cubic K2CoInH6 (Fm-3m, #225) by r²SCAN => magnetic moment per atom 0.00 μ_B/atom
trigonal Tl2PbZr2S4 (P-3m1, #164) by r²SCAN+rVV10 => calculated density 6.74 g/cc, energy above the convex hull of competing phases 66 meV/atom, cohesive energy of the solid 4.74 eV/atom, density of states at the Fermi energy 0.52 per eV per atom
monoclinic AgAuI2 (C2, #5) by LDA => heat of formation -0.02 eV/atom
rhombohedral SrBi7Te2 (R-3m, #166) by r²SCAN => atomic volume 35.3 Å³/atom
orthorhombic CsHfF5 (Amm2, #38) by r²SCAN => calculated lowest direct bandgap 6.83 eV
Tc4O11F6 (P-1) by r²SCAN+rVV10 => calculated Kane energy E_P of the lowest direct interband transition 0.00 eV
rhombohedral Na3LiF2 (R-3m, #166) by r²SCAN+rVV10 => flat-surface solar absorptance 32 %, plasmonic quality factor −ε_1/ε_2 at 633 nm 4.79, reflectivity at 633 nm 68 %
Li2SnGeS4 (C2) by r²SCAN+rVV10 => magnetic moment per atom 0.00 μ_B/atom
tetragonal hafnium silicon telluride (HfSiTe) (P4/nmm, #129) by r²SCAN => atomic volume 22.9 Å³/atom; vs experimental value: volume 21.84 Å³/atom (diffraction)
cubic Yb7LuPd8 (Pm-3m, #221) by r²SCAN => calculated density 11.25 g/cc, energy above the convex hull of competing phases 13 meV/atom, cohesive energy of the solid 4.05 eV/atom, density of states at the Fermi energy 1.87 per eV per atom
LiOs2Be7Si2 (R3m) by r²SCAN => magnetic moment per atom 0.00 μ_B/atom
LiTlSb (F-43m) by r²SCAN => heat of formation -0.22 eV/atom